Task: estimate the r²SCAN result for NaVO3 [Cmcm].
Answer: volume 14.6 Å^3/atom
Experimentally, NaVO3 (Cc) has a volume of 13.74 Å³/atom (diffraction).

Task: estimate the r²SCAN result for monoclinic AgIrF₇ (silver iridium fluoride) [No. 5].
Answer: calculated energy gap 0.15 eV

Task: estimate the r²SCAN result for tetragonal ordered SmMg₂.₅Cd₀.₅Ni [No. 83].
Answer: E_form -0.19 eV/atom

Q: What does r2SCAN+U+rVV10 give for MnRuBr6 [R3]?
A: The maximum local magnetic moment is 4.46 Bohr magnetons, the magnetic polarization J is 0.16 T and the E(lowest non-FM order) − E(FM) is 12 meV per magnetic atom.